First-principles data

According to HSE06+D3, cubic PbPtS (lead platinum sulfide) (P2_13, cubic) has a calculated direct band gap of 0.82 eV, a volumetric mass density of 12.43 g/cm^3 and an energy relative to competing phases of 22 meV/atom.
According to HSE06 hybrid DFT, hexagonal LiBaSb (lithium barium antimonide) (P-6m2, hexagonal) has a calculated direct band gap of 1.25 eV.
At the DFT (PBE) level, monoclinic AgCrS2 (silver chromium sulfide) (C2/m, monoclinic) shows a calculated direct band gap of 0.86 eV.
At the r2SCAN meta-GGA level, hexagonal F2OTh (P6_3/m, hexagonal) shows a calculated direct band gap of 5.36 eV.
At the r2SCAN0 level, SiO2 (I4/mcm) shows a calculated direct band gap of 8.72 eV and a volumetric mass density of 2.62 g/cm^3. When SiO2 (P42/mnm) is measured, the optical gap is 8.75 eV (single crystal, 290 K, optical absorption threshold). When SiO2 (phase not stated) is measured, the density is 2.65 g/cm³ (crystalline).
According to HSE06 hybrid DFT, orthorhombic CsMgAuSe2 (cesium magnesium gold selenide) (Cmme, orthorhombic) has a calculated direct band gap of 3.10 eV.
At the HSE06 hybrid DFT level, rhombohedral LuCuS2 (lutetium copper sulfide) (R-3m, rhombohedral) shows a calculated direct band gap of 2.91 eV.
At the HSE06 hybrid DFT level, monoclinic K2Be5H12 (potassium beryllium hydride) (Cm, monoclinic) shows a calculated direct band gap of 3.93 eV.
At the HSE06 hybrid DFT level, hexagonal KNaSe2 (potassium sodium selenide) (P6_3/mmc, hexagonal) shows a calculated direct band gap of 1.55 eV.
According to r2SCAN+rVV10, orthorhombic CsGdZnTe3 (cesium gadolinium zinc telluride) (Cmcm, orthorhombic) has a calculated direct band gap of 1.78 eV. As measured, it has a band gap of 2.12 eV (orthorhombic, approximate).
According to HSE06 hybrid DFT, BaPoO3 (P63mc) has a calculated direct band gap of 5.16 eV.
According to r2SCAN meta-GGA, monoclinic C2CaEuO6 (P2_1/m, monoclinic) has a calculated direct band gap of 1.41 eV.
At the HSE06 hybrid DFT level, monoclinic Cs2LiCuCl4 (cesium lithium copper chloride) (C2, monoclinic) shows a calculated direct band gap of 4.32 eV.
According to HSE06 hybrid DFT, cubic Cs3LaF6 (cesium lanthanum fluoride) (Fm-3m, cubic) has a calculated direct band gap of 7.14 eV.
According to HSE06 hybrid DFT, triclinic Zn7In11Sn7P25 (zinc indium tin phosphide) (P1, triclinic) has a calculated direct band gap of 1.48 eV.
At the HSEsol level, rhombohedral RbBiHf2O6 (rubidium bismuth hafnium oxide) (R3, rhombohedral) shows a calculated direct band gap of 5.10 eV and a volumetric mass density of 8.78 g/cm^3.